Calculated properties

formula, space group, system, experiment, method, result
AuNaI₄O₁₂, P1, "silicon on the iodine site (site 2 of 4), 1 of 8 replaced", undoped AuNaI4O12 (P1): band gap 2.6 eV, HISS, calculated maximum bandgap in the neighbourhood of the Fermi energy 2.250 eV; calculated HOMO-LUMO energy gap ΔE_HL 2.250 eV; net spin magnetisation per cell 1 μ_B; highest spin magnetic moment among all atomic sites 0.287 μ_B
CuAu₈, I4/mmm, -, -, DFT-PBEsol, ΔH_f -0.01 eV per atom